DFT results

With r2SCAN meta-GGA, we obtain for W6MoTa (Cmmm) a volume of 16.1 Å³ per atom.

Calculations on NbTi5 (P6/mmm) with HSE06 hybrid DFT yield a volume of 17.2 Å³ per atom.

Experiment gives unstrained NbKO3 (Amm2) a volume of 12.94 Å³/atom (diffraction). Calculations on orthorhombic NbKO3 (-1.6% biaxial strain in the (010) plane) with DFT (PBEsol) yield a volume of 12.6 Å³ per atom.

With r²SCAN+rVV10, we obtain for Ag8Pd (I4/mmm) a volume of 16.6 Å³ per atom.